{"compound": "lithium indium iodide (LiInI3)", "space_group": "R-3", "method": "optB88-vdW", "calculated E_gap [eV]": 1.47}
{"compound": "NiIn6Hf(BO3)8", "space_group": "R-3", "method": "HSE06", "calculated E_gap [eV]": 4.84}
{"compound": "RbYSeS", "space_group": "R3m", "method": "HSE06+D3", "calculated E_gap [eV]": 2.81}
{"compound": "tin telluride (SnTe)", "space_group": "P213", "method": "HSE06", "calculated E_gap [eV]": 1.24, "measured": "SnTe (phase not stated): band gap 0.3 eV (4.2 K, direct, band order inverted at L)"}
{"compound": "yttrium iridium oxide (YIr2O6)", "space_group": "P-31m", "method": "HSE06", "calculated E_gap [eV]": 0.81}
{"compound": "SrCa2N2", "space_group": "C2/m", "method": "HSE06", "calculated E_gap [eV]": 1.81}
{"compound": "HoWO4Cl", "space_group": "C2/m", "method": "r2SCAN", "remark": "4f levels left out", "calculated E_gap [eV]": 3.58}
{"compound": "manganese gallium chromium sulfide (Mn2GaCrS4)", "space_group": "P-3m1", "method": "HSE06", "calculated E_gap [eV]": 1.65}
{"compound": "strontium manganese oxide (SrMn2O8)", "space_group": "Fddd", "method": "r2SCAN+U", "calculated E_gap [eV]": 1.95}
{"compound": "olivine-type CaYGaO4", "space_group": "Pnma", "method": "HSEsol", "calculated E_gap [eV]": 5.37}
{"compound": "Sr4As2O", "space_group": "I4/mmm", "method": "HSE06", "calculated E_gap [eV]": 1.83}
{"compound": "Mn13Ge2I24", "space_group": "P-3", "method": "r2SCANh", "calculated E_gap [eV]": 2.03}
{"compound": "sodium lithium beryllium oxide (NaLiBe3O4)", "space_group": "I41/a", "method": "r2SCAN", "calculated E_gap [eV]": 6.70}
{"compound": "tantalum indium carbide (Ta7In2C6)", "space_group": "P-3m1", "method": "r2SCAN", "calculated E_gap [eV]": 0.00}
{"compound": "cesium copper hafnium sulfide (CsCuHfS3)", "space_group": "Cmcm", "method": "HSE06", "calculated E_gap [eV]": 1.67, "measured": "band gap 1.7 eV (powder, diffuse reflectance)"}
{"compound": "K3Hg6Cd2VS12", "space_group": "I222", "method": "HSE06", "calculated E_gap [eV]": 0.75}
{"compound": "Cs5HI4", "space_group": "P4/m", "method": "HSE06", "calculated E_gap [eV]": 4.07}
{"compound": "Ag2MnSiO4", "space_group": "Pmn21", "method": "r2SCAN+rVV10", "calculated E_gap [eV]": 0.23}
{"compound": "Na2Mg2NiGa4Al18Ti2O41", "space_group": "Cm", "method": "HSE06", "calculated E_gap [eV]": 2.98}
{"compound": "chalcopyrite CdSiP2", "method": "HSE06", "calculated E_gap [eV]": 1.98, "measured": "band gap 2.2 eV"}
{"compound": "Cd2AlSbO6", "space_group": "P21/c", "method": "HSE06", "calculated E_gap [eV]": 3.37}
{"compound": "SrLaZnTaO6", "space_group": "P21", "method": "r2SCAN", "calculated E_gap [eV]": 4.39}
{"compound": "silver vanadium oxide (AgVO4)", "space_group": "C2/c", "method": "r2SCAN+U", "calculated E_gap [eV]": 0.82}
{"compound": "cubic InN", "method": "HSE06", "calculated E_gap [eV]": 0.47, "measured": "band gap 0.61 eV (zincblende, direct)"}
{"compound": "Sr5O2(AsO3)(AsO4)", "space_group": "P21", "method": "HSEsol", "calculated E_gap [eV]": 4.21}
{"compound": "Cs12Ag5BiCuV5Te24", "space_group": "F222", "method": "HSE06", "calculated E_gap [eV]": 0.68}
{"compound": "thallium tantalum oxide (TlTaO3)", "space_group": "P4mm", "method": "r2SCAN+rVV10", "calculated E_gap [eV]": 1.09}
{"compound": "Na8Bi3Nb4SbO24", "space_group": "R3", "method": "HSE06", "calculated E_gap [eV]": 3.09}
{"compound": "Y3AlC3", "space_group": "P63/m", "method": "r2SCAN+rVV10", "calculated E_gap [eV]": 0.41}
{"compound": "Mg7HfSn7GeF48", "space_group": "P1", "method": "HSE06", "calculated E_gap [eV]": 4.73}
{"compound": "MgZnSi2P4", "space_group": "I-4", "method": "an optimally tuned hybrid with spin-orbit coupling", "calculated E_gap [eV]": 2.16}
{"compound": "MgHg4SeS4", "space_group": "I-4", "method": "QSGW", "calculated E_gap [eV]": 1.50}